BaAg2GeSe4 (I222): theory against experiment

### Band gap
| source | value | notes |
|---|---|---|
| r²SCAN+D3(BJ)-ATM | 0.53 eV | calculated |
| DD-r²SCANH with spin-orbit coupling | 1.16 eV | calculated |
| HSE06 hybrid DFT | 0.92 eV | calculated |
| DFT (PBE) | 0.00 eV | calculated |
| r2SCAN meta-GGA | 0.50 eV | calculated |
| rev-vdW-DF2 | 0.00 eV | calculated |
| DFT (PBEsol) | 0.00 eV | calculated |
| r²SCAN+rVV10 | 0.39 eV | calculated |
| measured | 1.57 eV | orthorhombic |

### Volume
| source | value | notes |
|---|---|---|
| DFT (PBEsol) | 25.86 Å³/atom | calculated |
| r²SCAN+rVV10 | 26.36 Å³/atom | calculated |
| HSE06 hybrid DFT | 27.36 Å³/atom | calculated |
| MACE-MPA-0 (machine-learned potential) | 27.55 Å³/atom | calculated |
| r2SCAN meta-GGA | 27.13 Å³/atom | calculated |
| r²SCAN+D3(BJ)-ATM | 26.53 Å³/atom | calculated |
| DFT (PBE) | 27.92 Å³/atom | calculated |
| measured | 26.44 Å³/atom | diffraction |

### Density
| source | value | notes |
|---|---|---|
| HSE06 hybrid DFT | 5.63 g/cm³ | calculated |
| DFT (PBEsol) | 5.953 g/cm³ | calculated |
| r2SCAN meta-GGA | 5.67 g/cm³ | calculated |
| r²SCAN+rVV10 | 5.84 g/cm³ | calculated |
| DFT (PBE) | 5.51 g/cm³ | calculated |
| measured | 5.687 g/cm³ | orthorhombic, X-ray density |